DFT results

At the r²SCAN level, La₃Ir₃Zn₂ (Cmcm) shows a colour CIELAB (L*) of 79, a colour CIELAB (a*) of -1, a colour CIELAB (b*) of 1 and a colour CIELAB (C*) of 2.
At the r²SCAN level, SrMg2AuSn (I4mm) shows an elastic constant (C11) of 88.1 GPa, an elastic constant (C12) of 20.2 GPa, an elastic constant (C13) of 38.6 GPa, an elastic constant (C33) of 85.7 GPa, an elastic constant (C44) of 21.4 GPa and an elastic constant (C66) of 25.1 GPa.
According to r2SCAN+SOC, tantalum pentafluoride (TaF₅) (C2/m) has a valence spin splitting of 0.00 meV, a valence spin splitting coefficient α of 0.00 eV Å, a conduction spin splitting of 0.00 meV and a conduction spin splitting coefficient α of 0.00 eV Å.
According to r²SCAN, BiAu₅S₄ (P1̄) has an energy above hull of 98 meV/atom, a cohesive energy of 3.21 eV/atom, a density of 9.31 g/cm³ and a formation energy with spin-orbit coupling of -0.054 eV/atom.
At the r2SCAN+U level, Mn₃SnO₆ (Pc) shows a field gradient Vzz (Sn) of 5.49 ×10²¹ V/m² and a field gradient's asymmetry (Sn) of 0.33.
According to r²SCAN, Ba3CuAu3 (Imm2) has a reflectance (450 nm) of 40 %, a reflectance (550 nm) of 49 %, a reflectance (633 nm) of 49 % and a reflectance (650 nm) of 50 %.
At the r²SCAN level, Ti₂Ni₉Ga (P4/mmm) shows an energy of formation of -0.41 eV/atom.
According to r²SCAN, Cr₄GaGeN₂ (P6̄m2) has a volume of 11.7 Å³/atom.
At the r²SCAN level, Mg₅IrAu (P4/mmm) shows an absorption of a small sphere in water (400 to 700 nm) of 19 μm²/μm³ and an absorption of a small sphere in water (700 to 1350 nm) of 4.0 μm²/μm³.
At the r2SCAN+rVV10 shifted to the HSE06 gap level, LiTl(IO₃)₄ (P1̄) shows a refractive index at long wavelengths of 2.06, an electronic permittivity of 4.23, a refractive index at 589 nm of 2.12, a birefringence at long wavelengths of 0.186, a birefringence at 589 nm of 0.207 and a Abbe number of 21.
According to HSE06, CsAgPSe₃ (P2₁/c) has a computed least direct gap of 2.66 eV and a computed band gap with spin-orbit coupling of 2.40 eV. In experiments on it, the band gap is 2.55 eV (powder, 295 K, diffuse reflectance).
According to r²SCAN, La₂PtAuGe₄ (Amm2) has an elastic constant (C44) of 48.1 GPa, an elastic constant (C55) of 46.1 GPa and an elastic constant (C66) of 42.4 GPa.